Simulation summary

TaRu2Ti (Fm-3m)
functional: r2SCAN
density of states within about 0.2 eV of the Fermi level: 0.862 states/eV per atom
mean Fermi velocity: 3.358 10⁵ m/s
Drude plasma energy (mean over directions): 4.965 eV
resistivity times mean free path, ρλ (mean over directions): 10.10 10⁻¹⁶ Ω m²

AlLiSe2 (I-42d)
functional: r2SCAN
volume: 23.2 Å³ per atom

zinc-blende ZnS (F-43m), -0.5% biaxial strain in the (111) plane
functional: PBEsol+D3
volume: 18.6 Å³ per atom
lab value: unstrained ZnS (F-43m): volume = 19.84 Å³/atom (diffraction)

Cu2InGaO4 (Pnnm)
functional: PBEsol
remark: without LO-TO splitting
top optical phonon: 728 cm⁻¹

Ga3Sc2La (P4/mmm)
functional: r2SCAN
volume: 21.1 Å³ per atom

In2PAs (P3m1), under biaxial strain of -2.4% in the (0001) plane
functional: OFR2
volume: 25.8 Å³ per atom

PtCs2I2Br2 (Pmm2)
functional: PBEsol
elastic Debye temperature: 100.3 K

ZnCu2SiS2Se2 (Fmm2), at 2 gigapascals
functional: HSE06
lowest optical phonon at the zone centre (negative if imaginary): 70.20 cm⁻¹

Ag2RuW (I-4m2)
functional: r2SCAN
density of states within about 0.2 eV of the Fermi level: 0.580 states/eV per atom
mean Fermi velocity: 2.940 10⁵ m/s

SnSiGe3O9 (C2)
functional: HSE06
volume: 12.3 Å³ per atom

Hf2La2O7 (C2/m)
functional: M06-SX
calculated band gap: 5.70 eV
lab value: Hf2La2O7 (pyrochlore, Fd-3m): optical gap = 5.55 eV (film, indirect, annealed at 950 C, transmittance Tauc plot)

NbMg4O5 (I4/m)
functional: r2SCAN
volume: 9.9 Å³ per atom

IrCu2 (Cmcm)
functional: PBEsol
longitudinal speed of sound in a polycrystal: 4.634 km/s
transverse speed of sound in a polycrystal: 2.155 km/s
elastic Debye temperature: 311.7 K

1T-TiSe2 (P-3m1), +3.6% uniaxial strain along [11-20]
functional: N12-SX
calculated band gap: 0.00 eV
lab value: unstrained TiSe2 (P-3m1): band gap = 0.07 eV

CaCl2-type RuO2
functional: LDA
density of states within about 0.4 eV of the Fermi level: 0.703 states/eV per atom

PdRbH3 (P63/mmc)
functional: MACE-MPA-0 (machine-learned potential)
lowest optical phonon at the zone centre (negative if imaginary): 41.25 cm⁻¹